Calculated properties

* ScNiRhZn [F-43m]: r2SCAN meta-GGA V/N 14.1 Å3/atom
* KSb4F13 [I-4]: r2SCAN meta-GGA V/N 16.1 Å3/atom; vs lab value: KSb4F13 (I4/m): volume = 16.42 Å³/atom (diffraction)